Calculated properties

formula & symmetry & case & method & volume [Å³ per atom] & experimental value \\
\hline
NaNbO₃ & #33 & -1.5% isotropic strain within the (001) plane & LDA & 11.1 & unstrained NaNbO3 (Pbcm): volume 11.92 Å³/atom (diffraction) \\
CaBe₂Ge₂ & #129 & - & PET-MAD-S 1.6 (machine-learned potential) & 15.8 & volume 16.03 Å³/atom (diffraction) \\
HfTa₄C₅ & #166 & - & PET-OMat-S (machine-learned potential) & 11.5 & - \\
LaAl₂N₃ & #164 & - & PET-OMAD-S (machine-learned potential) & 11.0 & - \\
La₆Co₆As₁₇ & #217 & - & GGA-PBE & 20.8 & - \\
CsLaMnO₄ & #129 & - & PBE+U & 16.4 & - \\
AsF₅ & #87 & - & PBE+D3(BJ) & 14.3 & AsF5 (P63/mmc): volume 15.42 Å³/atom (diffraction) \\
TiNbC₂ & #123 & - & GGA-PBE & 10.7 & - \\
CdZnGeO₄ & #74 & +1% isotropic strain within the (010) plane & MACE-MPA-0 (machine-learned potential) & 12.2 & - \\
GaAlO₃ & #167 & - & GGA-PBEsol & 9.2 & - \\
Na₃AgO & #221 & -1.6% isotropic strain within the (001) plane & MACE-MPA-0 (machine-learned potential) & 20.4 & - \\
Bi₃SbSe₃Te₃ & #8 & +2% isotropic strain within the (001) plane & MACE-MPA-0 (machine-learned potential) & 34.1 & - \\